Simulation summary

Formula  Space group  System  experiment  Theory  Result
Ta4AlC3 MAX phase  -  -  -  BEEF-vdW  E_f -0.5 eV per atom
K2Cd(CN)4  Fd-3m  -  -  HSE06  calculated bandgap 7.7 eV
Lu5In3  P63/mcm  -  -  PBE  a 8.877 Å; c 6.393 Å
Sr(N3)2  Fddd  -  static permittivity 8.3  revPBE+D3  static dielectric constant 7
CsH2PO4  P21/m  -  a = 7.899, b = 6.325, c = 4.89 Å (200 K, experimental value quoted from Frazer et al., on the paper's own axes)  r2SCAN0  a 4.896 Å; unit-cell parameter b 6.283 Å; c 7.877 Å; unit cell parameter beta 108.32 °
α-MgH2  P42/mnm  at the r2SCAN geometry  -  mTASK  calculated bandgap 8.5 eV
CsCu2I3  Cmcm  cell and ions relaxed in r2SCAN+rVV10  -  HISS  calculated Eg^dir 3.69 eV
α-NbO2  I41/a  -  volume 11.71 Å³/atom (diffraction)  BEEF-vdW  average volume per atom 12 Å³ per atom